Simulation summary

Calculations on PtO2 [P-31m] with HSE06+D3 yield a volume per atom of 10 Å3/atom.
With r2SCAN+U+rVV10, we obtain for FeZnOCl3 [Pmm2, #25] a volume per atom of 20 Å3/atom.
With r²SCAN, we obtain for Th4Y2O11 [Cm, #8] a volume per atom of 15 Å3/atom.
Calculations on CaMgRhH5 [P42mc] with r²SCAN yield a volume per atom of 10 Å3/atom.
With r2SCAN+rVV10, we obtain for Rb2AgBiI6 [P-3m1] a volume per atom of 42 Å3/atom.
With r2SCANh, we obtain for Y4AsP3 [R-3m, #166] a volume per atom of 23 Å3/atom.
Calculations on HgAg2O2 [Ibam, #72] with HSE yield a volume per atom of 21 Å3/atom. Measurements on HgAg2O2 (P43212) find a volume of 16.05 Å³/atom (diffraction).
With r²SCAN, we obtain for Al4Pt15Np [P4/mmm, #123] a volume per atom of 15 Å3/atom.